Computed values

According to DFT (r2SCAN), In2Pd (#225) has a mean atomic volume of 21.8 A^3/atom.
According to DFT (r2SCAN), Rh7Ta (#225) has a mean atomic volume of 14.1 A^3/atom.
At the vdW-DF3-opt2 level, AuCuGe2Sc2 (#156) shows a mean atomic volume of 17.3 A^3/atom.
According to r²SCAN+D4, alpha-AgGaO2 (R-3m) has a mean atomic volume of 11.8 A^3/atom. Experiment gives AgGaO2 (Pna21) a volume of 13.59 Å³/atom (293 K, diffraction).